At the SevenNet-l3i5 (machine-learned potential) level, monoclinic hafnium oxide (P21/c) shows an average volume per atom of 11.7 Å³/atom. Experimentally, HfO2 (P21/c) has a volume of 11.53 Å³/atom (diffraction).

At the GGA-PBEsol level, Cu3 Sc1 Se3 (R-3) shows an average volume per atom of 17.8 Å³/atom.